Simulation summary

| Compound | Symmetry | Case | measured | Method | Remark | Result |
|---|---|---|---|---|---|---|
| high quartz (SiO2) | - | +2% biaxial strain in the (0001) plane | - | PBEsol | - | energy relative to the unstrained cell 4.789 meV/atom; mean in-plane stress, positive in tension 2.826 GPa |
| SnSi4C5 | No. 160 | -0.8% uniaxial strain along [0001] | - | PBE | - | hole mass (harmonic mean over directions) 0.620 m_e; energy relative to the unstrained cell 1.123 meV/atom; uniaxial stress, positive in tension -3.789 GPa |
| PtNi3Sn2Si2 | No. 6 | - | - | SevenNet-l3i5 (machine-learned potential) | without LO-TO splitting | highest zone-center phonon frequency 384 cm-1 |
| wurtzite InN | No. 186 | at 3 GPa | InN (P63mc): C44 = 55 GPa (film, grazing-incidence inelastic x-ray scattering) | PBEsol | - | elastic constant C44 41.43 GPa |
| LiB | P63/mmc | +2.25% shear strain between [0001] and [1-100] | - | PBEsol | - | density of states within about 0.2 eV of the Fermi level 0.141 states/eV per atom; energy relative to the unstrained cell 0.130 meV/atom; shear stress 0.172 GPa |
| InGa2As3 | No. 44 | +4.5% uniaxial strain along [001], other dimensions held | - | GFN1-xTB (tight binding) | - | energy relative to the unstrained cell 12.55 meV/atom; uniaxial stress, positive in tension 3.575 GPa |
| TaSiC2 | No. 156 | - | - | PET-OMat-S (machine-learned potential) | - | shear modulus (Hill average) 84.85 GPa; Young's modulus (Hill average) 222.1 GPa; elastic constant C11 340.5 GPa; elastic constant C12 105.9 GPa; elastic constant C13 115.9 GPa; elastic constant C33 393.4 GPa |
| TiTa3O8 | P2/m | - | - | PET-OMat-S (machine-learned potential) | - | bulk modulus 221 GPa |
| 2H-SnS2 | No. 164 | - | electronic permittivity = 5.7 (along c) | PBE+D3(BJ) | - | lowest optical phonon at the zone centre (negative if imaginary) 199.6 cm⁻¹; mean electronic relative permittivity 8.057 |
| GaAl7P8 | Pm | +1% uniaxial strain along [010] | - | r2SCAN | - | static dielectric constant 9.8 |
| CuGaAsCl | No. 24 | -0.8% biaxial strain in the (100) plane | - | PBE | - | volume 23.0 Å³/atom |
| Al4MgZnS8 | No. 216 | - | - | MACE-MPA-0 (machine-learned potential) | - | longitudinal speed of sound in a polycrystal 7.089 km/s; transverse speed of sound in a polycrystal 3.751 km/s; elastic Debye temperature 469.9 K |